First-principles data

crystal & symmetry & theory & result & measured \\
\hline
TaAg$_2$AsO$_6$ & P$\bar{1}$ & DFT (PBEsol) & one-third of the trace of the high-frequency dielectric tensor 4.573; directionally averaged long-wavelength refractive index 2.139 & - \\
AlB2-type ZrB2 & P6/mmm & HSE12s & cell volume per atom 10.1 Å³/atom & volume 10.18 Å³/atom (diffraction) \\